First-principles data

We ran PBEsol on rhombohedral Ga2Se3 (space group R-3c, rhombohedral) (at 2 GPa) and found that its cell volume per atom is 20.7 Å3/atom. Experiment gives Ga2Se3 (Cc) at ambient pressure a volume of 24.56 Å³/atom (diffraction).
We ran r2SCAN on HfTiMo2C4 (space group C2/m) (-1% uniaxial strain along [010]) and found that its calculated VBM–CBM gap is 0.00 eV.